crystal, space group, system, functional, remark, result, lab value
CdGeN2, R3m, +2% biaxial strain in the (0001) plane, PBE, -, cell parameter a 3.416 Å; unit-cell parameter c 17.22 Å; ρ 6.100 g/cm³; mean nearest-neighbour distance 1.960 Å; distance from nitrogen to the closest atom in its first coordination shell 1.778 Å; distance from nitrogen to the furthest atom in its first coordination sphere 2.312 Å, -
YAH (AlYO3), -, -, PBEsol, -, ρ 4.664 g/cm³; mean nearest-neighbour distance 1.931 Å; cell parameter a 3.444 Å; unit-cell parameter c 11.36 Å; minimum nearest-neighbour distance for Al 1.809 Å, "a = 3.68, c = 10.52 Å ((1,0)-type); AlYO3 (Pnma): density 5.37 g/cm³ (298 K, Ce-activated)"
PdCoMn2, "P4/mmm, #123", -, LDA, -, total magnetic moment per atom 2.1 Bohr magnetons per atom, -
CuP2, "P2_1/c, #14", -, LDA, doubtful, directionally averaged hole effective mass (harmonic mean) 0.448 m0, -
Cu2Ni, "Fm-3m, #225", -, EAM (force field), -, elastic stiffness c11 76.99 GPa; elastic stiffness c12 116.0 GPa; elastic stiffness c44 -46.70 GPa, -
AlTi, "P4/nmm, #129", +2% uniaxial strain along [110], RPBE, -, mean atomic volume 17 Å3/atom, -
CaZnAsI, Pmm2, -, MS2, -, calculated bandgap 1.4 eV, -
defect chalcopyrite ZnGa2S4, I-4, -2% biaxial strain in the (001) plane, SCAN, -, calculated Eg^dir 2.890 eV, -
CuNaCs2O2, "C2/m, #12", -, MACE-MPA-0 (machine-learned potential), -, mean atomic volume 31 Å3/atom, -
Zr2BiKO6, "C2/m, #12", -, WC, -, calculated Eg^dir 3.113 eV, -
ZnPbS2, "P3m1, #156", -, SCAN, -, CBM effective mass 0.46 m0, -
MgCd3Se4, Amm2, -, PBE, -, CBM effective mass 0.09 m0, -
InBBi2, "R3m, #160", on the lattice of InBSb2, LDA, -, density of electronic states g(E) within roughly 0.2 eV on either side of the Fermi level 0.238 states/eV per atom; average vF 5.196 10⁵ m/s, -
Zn3Cd3Se2Te4, "P3m1, #156", +1% uniaxial strain along [1-100], PBE, -, cell parameter a 4.440 Å; unit-cell parameter c 21.65 Å; ρ 5.437 g/cm³; mean nearest-neighbour distance 2.647 Å; distance from tellurium to the closest atom in its first coordination shell 2.659 Å; distance from tellurium to the furthest atom in its first coordination sphere 2.847 Å, -
Ge4P2BrCl, -, "sheet, +3% uniaxial strain in its plane, at right angles to a shortest lattice vector", PET-OMAD-S (machine-learned potential), -, energy relative to the unstrained structure 1.792 meV atom⁻¹; uniaxial stress (tension positive) 0.975 N/m, -
NbTaLi8K2O10, "P1, #1", -, optB86b-vdW, doubtful, CBM effective mass 6.59 m0, -
Ru, -, -1.2% biaxial strain in the (11-20) plane, PBEsol, -, mean atomic volume 13 Å3/atom, unstrained Ru (P63/mmc): volume 13.55 Å³/atom (diffraction)
InAuAsCl, "P3m1, #156", -, PBEsol+D3, -, density of electronic states g(E) within roughly 0.2 eV on either side of the Fermi level 0.435 states/eV per atom; average vF 4.099 10⁵ m/s, -
KCu2NbSe4, Ama2, -, PW91, doubtful, CBM effective mass 1.44 m0, -
3R-MoSSe, -, "+3% uniaxial strain along [11-20], other dimensions held", GFN1-xTB (tight binding), -, calculated Eg^dir 1.160 eV, -
Al6GaP7, "R3m, #160", -, LDA, -, directionally averaged hole effective mass (harmonic mean) 0.342 m0, -
ReSSe, -, sheet, PBEsol, -, total magnetic moment per atom 0.0 Bohr magnetons per atom, -
VKSO6, "P2_12_12_1, #19", +3.6% shear strain between [100] and [010], revPBE, -, calculated bandgap 1.8 eV, -
Ba3AsPO8, "R3m, #160", +3% uniaxial strain along [0001], r2SCAN, -, CBM effective mass 0.52 m0, -
TiHfSr2O6, "P4/mmm, #123", at 12 GPa, LDA, -, mean atomic volume 12 Å3/atom, -
C11b WSi2, -, -2% biaxial strain in the (001) plane, revTPSS, -, density of electronic states g(E) within roughly 0.2 eV on either side of the Fermi level 0.095 states/eV per atom, -
hcp Re, "P6_3/mmc, #194", +0.75% biaxial strain in the (0001) plane, PET-OMAD-S (machine-learned potential), without LO-TO splitting, maximum zone-center phonon frequency (no LO-TO splitting) 148 1/cm, -
ZrAl2SrO6, "P4/mmm, #123", -, MACE-MPA-0+D3(BJ) (machine-learned potential), without LO-TO splitting, maximum zone-center phonon frequency (no LO-TO splitting) 844 1/cm, -
HfSiS, "P4/nmm, #129", "+2% biaxial strain in the (001) plane, other dimensions held", MACE-MPA-0 (machine-learned potential), -, energy relative to the unstrained structure 14.61 meV atom⁻¹; average in-plane stress (tensile positive) 6.698 GPa, -
zinc-blende ZnS, F-43m, -, PBEsol, -, mean atomic volume 19 Å3/atom, volume 19.78 Å³/atom (diffraction)
Pd, -, -, PBEsol, -, mean atomic volume 15 Å3/atom, volume 14.71 Å³/atom (diffraction)
Cu3InS3, "R-3, #148", -, PBEsol, -, formation enthalpy -0.3 eV/atom, -